{"formula": "monoclinic Tl4Cr8O25", "sg": "Cm", "xc": "r2SCAN+U", "computed least direct gap [eV]": 1.29}
{"formula": "rhombohedral KBBF (KBe2(BO3)F2)", "sg": "R32", "xc": "DFT-r2SCAN", "computed least direct gap [eV]": 6.95, "expt.": "optical gap = 8.45 eV (UV absorption edge)"}
{"formula": "tetragonal Cu3HoBa2O6", "sg": "P4/mmm", "xc": "DFT-HSE06", "remark": "4f levels left out", "computed least direct gap [eV]": 3.02}
{"formula": "tetragonal YRb3F6", "sg": "I4/mmm", "xc": "DFT-HSE06", "computed least direct gap [eV]": 7.00}